First-principles data

monoclinic Cs2HfI4Br2 in #12 was studied in HSE06, where its computed energy band gap equals 3.1 eV.
Within HSEsol, Ga3AlN4 in P21/m is found to have a computed energy band gap of 3.2 eV. As measured, Ga3AlN4 (alloy, P63mc) has a band gap of 3.95 eV (film, 106 nm, 300 K, spectroscopic ellipsometry).
rhombohedral FeAlCr2O6 in #146 was studied in HSE06, where its computed energy band gap equals 3.5 eV.
Within HSE06+D3, monoclinic ordered Li2CdSiTe0.5Se3.5 in #6 is found to have a computed energy band gap of 2.5 eV.
Within HSE06, BaCu2O4 in P2/m is found to have a computed energy band gap of 2.8 eV.
LuZn8Co15S32 in R-3m was studied in HSEsol, where its computed energy band gap equals 1.5 eV.
trigonal GeSb4Te4 in #164 was studied in r2SCAN+rVV10, where its computed energy band gap equals 0.0 eV.
hexagonal Ba2SiO4 in #173 was studied in HSE06, where its computed energy band gap equals 6.0 eV.
Within HSE06+D3, Zn9O8(OH)F in Pm is found to have a computed energy band gap of 2.7 eV.
triclinic NaSb4I12Br7Cl24 in #1 was studied in HSE06, where its computed energy band gap equals 1.1 eV.
RhTaO4 in P2/c was studied in HSEsol, where its computed energy band gap equals 2.9 eV.
triclinic Ba24AuZr5O34(O2) in #1 was studied in r2SCAN0, where its computed energy band gap equals 3.2 eV.